Calculated properties

PET-OMAD-S (machine-learned potential) run on Al2PAs (R3m) finished: energy relative to the P-4m2 order = 1.521 meV/atom
SCAN run on Ba2BiSbO6 (R-3) finished: calculated band gap = 2.18 eV
DFT (PBE) run on hexagonal close-packed titanium, biaxially strained by +1.5% in the (0001) plane finished: lowest optical phonon at the zone centre (negative if imaginary) = 137.3 cm⁻¹
PW91 run on Cs4BiTaCl12 (R-3m), +1% biaxial strain in the (0001) plane finished: hole mass (harmonic mean over directions) = 3.572 m_e
DFT (LDA) run on CaVAsO6 (#8), biaxially strained by -0.5% in the (001) plane (remark: doubtful) finished: electron effective mass = 4.27 m_e
rSCAN run on Ca2ScNbO6 (#123) (remark: doubtful) finished: hole mass (harmonic mean over directions) = 1.396 m_e
MACE-MPA-0 (machine-learned potential) run on Mn2CoNiSb2 (#160), biaxially strained by -1.6% in the (11-20) plane finished: energy relative to the unstrained cell = 6.181 meV/atom, mean in-plane stress, positive in tension = -3.755 GPa
TPSS run on BiInSe3, 2D form, biaxial strain ε∥ = +0.75% (remark: doubtful) finished: ionization potential = 5.82 eV
DFT (r2SCAN) run on Ti2NbTa2C5 (#160), uniaxially strained by -0.75% along [0001] finished: mean transverse strain = 0.171 %
DFT (PBE) run on MgSnTa2O8 (#38), biaxially strained by +1% in the (010) plane finished: electron effective mass = 1.08 m_e
rev-vdW-DF2 run on TiSiP2I2 (#6), 0.5 GPa finished: volume = 24.9 Å³/atom
PET-OMAD-S (machine-learned potential) run on HfGeSi4N8 (#160), biaxially strained by -3% in the (10-10) plane finished: volume = 9.0 Å³/atom
DFT (PBEsol) run on GaAlPSb (I212121), +5.4% shear strain between [100] and [001] finished: calculated band gap = 0.28 eV
HSEsol run on 10H-zinc sulphide (#186) finished: calculated band gap = 3.11 eV [expt.: ZnS (β (cubic)): band gap 3.6 eV (direct)]
HSE06@PBE run on Al2GaAs3 (I-4m2), +1% biaxial strain in the (110) plane finished: calculated smallest direct gap = 2.048 eV
DFT (PBEsol) run on Th2Sn3Bi3 (#166), uniaxially strained by -3% along [0001] finished: volume = 27.2 Å³/atom
SevenNet-0 (machine-learned potential) run on ordered Zr0.75Ti0.25N (#221) finished: volume = 11.8 Å³/atom
GFN1-xTB (tight binding) run on 3C-SiC (F-43m), +3% biaxial strain in the (111) plane, other dimensions held finished: energy relative to the unstrained cell = 31.15 meV/atom, mean in-plane stress, positive in tension = 13.83 GPa
DFT (PBE) run on Mn3NiO (P4/mmm) (remark: doubtful: it includes the strain energy of another functional's geometry) finished: formation energy = -0.11 eV/atom
PET-MAD-S 1.6 (machine-learned potential) run on AuAlN2 (R3m) (remark: without LO-TO splitting) finished: highest zone-center phonon = 699 cm-1
DFT (r2SCAN) run on rock salt gallium telluride (#225), 4 GPa finished: volume = 23.5 Å³/atom [expt.: GaTe (C2/m) at ambient pressure: volume 29.94 Å³/atom (diffraction)]
DFT (PBE) run on SnGeSeTe (Amm2), -2.25% biaxial strain in the (001) plane, other dimensions held finished: energy relative to the unstrained cell = 12.29 meV/atom, mean in-plane stress, positive in tension = -3.241 GPa
DFT (r2SCAN) run on Ti2GeO6 (#21) (remark: doubtful) finished: formation energy = -2.73 eV/atom
DFT (PBE) run on glaserite K3NaS2O8, 7.5 GPa finished: volume = 13.1 Å³/atom [expt.: K3NaS2O8 (P-3m1) at ambient pressure: volume 14.59 Å³/atom (diffraction)]
PET-MAD-S 1.6 (machine-learned potential) run on Cs2FBr (P4/mmm) finished: formation energy = -2.35 eV/atom
r2SCAN+D3(BJ) run on KNbO3 (P4mm), +2.4% uniaxial strain along [100] finished: calculated smallest direct gap = 2.756 eV
PET-MAD-S 1.6 (machine-learned potential) run on SnZn2S3 (#139) finished: volume = 19.0 Å³/atom
PET-OMAD-S (machine-learned potential) run on VSiC2 (#186) (remark: without LO-TO splitting) finished: highest zone-center phonon = 758 cm-1
SevenNet-0 (machine-learned potential) run on TiFeCoNi (#99) finished: elastic constant C11 = 131.6 GPa, elastic constant C12 = 155.9 GPa, elastic constant C13 = 146.8 GPa, elastic constant C33 = 285.2 GPa, elastic constant C44 = 52.88 GPa
EAM (force field) run on WAg (#221), 4 GPa (remark: without LO-TO splitting) finished: highest zone-center phonon = 198 cm-1
PET-OMAD-S (machine-learned potential) run on niobium dioxide (#12), biaxially strained by +1.5% in the (001) plane finished: volume = 13.6 Å³/atom [expt.: unstrained NbO2 (I41/a): volume 11.68 Å³/atom (diffraction)]
DFT (PBE) run on NiCu7 (C2/m), +1.2% biaxial strain in the (001) plane finished: density of states within about 0.2 eV of the Fermi level = 0.382 states/eV per atom